{"compound": "BiCo2O6", "space_group": "No. 162", "method": "r2SCAN", "density [g/cm³]": 7.43, "energy above competing phases [meV/atom]": 15, "cohesive energy [eV/atom]": 4.30, "states at Fermi level [per eV per atom]": 0.56}
{"compound": "Na6TeO6", "space_group": "P21/c", "method": "HSE06", "theoretical least direct gap [eV]": 3.87}
{"compound": "Mn3Al", "space_group": "I4/mmm", "method": "derived from the RPA on the volume (on r²SCAN's orbitals)", "density by the RPA [g/cm³]": 6.12}
{"compound": "Mg15Si", "space_group": "No. 187", "method": "r2SCAN", "net moment [μB/atom]": 0.0}
{"compound": "HfGeO4", "space_group": "I41/a", "method": "r2SCAN", "mean linear thermal expansion at 300 K in the full quasi-harmonic approximation by r2SCAN [10⁻⁶/K]": 4.8, "share of the positive part of the expansion at 300 K that modes with a negative Grüneisen parameter cancel, by r2SCAN [%]": 0.00}
{"compound": "Fe6Zn (01-15)", "space_group": "No. 166", "method": "r2SCAN", "surface energy [J/m2]": 2.2}
{"compound": "As2GaNi7", "space_group": "No. 139", "method": "PBEsol", "volume [Å³/atom]": 12}
{"compound": "zinc-blende AlAs", "space_group": "No. 216", "lab value": "formation enthalpy = -116.3 kJ/mol, or -0.6027 eV/atom (cubic, 298 K)", "method": "r2SCAN", "energy of formation [eV/atom]": -0.6}
{"compound": "CoFe6", "space_group": "No. 166", "method": "r²SCAN+DMFT at 600 K with a fixed double counting", "magnetic ions' share of the states at the poorer edge of the gap by DMFT, taken as 0 if there is no gap or a wide band sets it [%]": 0.00, "mean lasting moment of the Fe atoms by DMFT [μB]": 1.85}
{"compound": "ordered CdTe0.2Se0.8", "space_group": "No. 82", "system": "light: lamp, lifetime: 1, gap: HSE06, bands: semilocal", "lab value": "CdTe0.2Se0.8 (alloy, P63mc): band gap = 1.56 eV (film, optical absorption)", "method": "HSE06, with r²SCAN's spin-orbit correction", "theoretical band gap in the cell [eV]": 1.29}
{"compound": "CaPbSr", "space_group": "No. 62", "method": "HSE06", "theoretical least direct gap [eV]": 0.65, "theoretical band gap with spin-orbit coupling [eV]": 0.43}
{"compound": "As2CuIn3Te2", "space_group": "No. 115", "method": "HSE06+D3", "theoretical band gap [eV]": 0.7}
{"compound": "rock-salt NY", "lab value": "density = 5.887 g/cm³ (X-ray), cohesive energy = 1197 kJ/mol (heats of formation)", "method": "r2SCAN", "density [g/cm³]": 5.82, "energy above competing phases [meV/atom]": -335, "cohesive energy [eV/atom]": 6.42}
{"compound": "NiPt6Ti (001)", "space_group": "No. 123", "method": "r2SCAN", "surface energy [J/m2]": 2.1}
{"compound": "C2NiTh2 (110)", "space_group": "No. 139", "system": "NM calculation", "method": "r2SCAN", "work function [eV]": 2.9}
{"compound": "Nb2FeB2", "space_group": "P4/mbm", "method": "r2SCAN", "energy of formation [eV/atom]": -0.7}
{"compound": "Fe4KO12Si3", "space_group": "No. 1", "method": "r²SCAN+U", "bulk modulus [GPa]": 59}
{"compound": "Fe3MnZr2", "space_group": "No. 194", "method": "r2SCAN", "energy of formation [eV/atom]": -0.2}
{"compound": "O6TiV2", "space_group": "No. 136", "method": "r²SCAN+U", "shear modulus [GPa]": 125, "Young's modulus [GPa]": 322}
{"compound": "YPtSb", "space_group": "F-43m", "method": "PBEsol", "net moment [μB/atom]": 0.0}
{"compound": "Ge3SSe2", "space_group": "No. 156", "system": "light: sun, lifetime: 1, gap: HSE06, bands: semilocal", "method": "HSE06, with r²SCAN's spin-orbit correction", "theoretical band gap in the cell [eV]": 0.59}
{"compound": "B4MoTi3", "space_group": "No. 6", "method": "r2SCAN", "volume [Å³/atom]": 10}
{"compound": "Ca2O8Se3", "space_group": "No. 2", "method": "r2SCAN", "energy of formation [eV/atom]": -1.8}
{"compound": "O5V3", "space_group": "No. 2", "lab value": "O5V3 (low-temperature phase, P2/c): density = 4.72 g/cm³ (298 K, calculated from X-ray cell)", "method": "r²SCAN+U", "density [g/cm³]": 4.69, "energy above competing phases [meV/atom]": -10}